Formula	Symmetry	System	Method	Remark	Result	lab value
Cs2IrF6	P-3m1	-	DFT-LDA	-	theoretical band gap Eg 0.0 eV	-
LaMn2In2B	P4/mmm	-	GGA-PBEsol	-	net magnetization 0.5 μB per atom	-
Ti3InN	Pm-3m	+2.4% biaxial strain in the (111) plane, other dimensions held	GGA-PBEsol	-	theoretical band gap Eg 0.0 eV	-
Lu2TaNbO8	P2	-	r²SCAN	-	median of the optical transition energies 8.971 eV	-
Cs3RhCl6	R-3	-	GAM	-	enthalpy of formation -1.4 eV/atom	-
ZnS	P42/mnm	-	Stillinger-Weber (force field)	-	average volume per atom 22 A^3/atom	ZnS (P63mc): volume = 19.81 Å³/atom (diffraction)
Rh	Fm-3m	-	GGA-PBEsol	-	elastic stiffness constant C44 212.1 GPa; aggregate shear-wave velocity VS 3.713 km/s; θD^el 515.7 K	C44 = 184 GPa (single crystal), transverse speed of sound = 3470 m/s, or 3.47 km/s, Debye temperature = 480 K (fcc)
VInSbF6	P3	magnetic ordering: UUD	r²SCAN0	-	largest atomic spin magnetic moment 2.709 μB; total energy difference ΔE relative to the FM-initialised state -0.046 meV per V atom	-
BaPtIrGa2	I-4m2	-	r²SCAN	-	mass density 10.50 g/cc; average nearest-neighbour interatomic distance 2.680 Å; unit cell dimension a 4.300 Å; unit-cell parameter c 11.36 Å; average nearest-neighbor distance at the 4-coordinate Ga site 2.494 Å	-
CaIn2O4	Fd-3m	-	r²SCAN+D3(BJ)	-	theoretical minimum vertical band gap 2.631 eV	CaIn2O4 (Pnma): band gap = 3.2 eV (powder, approximate, RuO2-loaded photocatalyst)
ScCu4P2	P42/mnm	-	PET-OMat-S (machine-learned potential)	without LO-TO splitting	highest optical phonon frequency at Γ 367 cm^-1	-
C6F8O4	P-1	pressure: 3 GPa	rVV10	-	average volume per atom 10 A^3/atom	-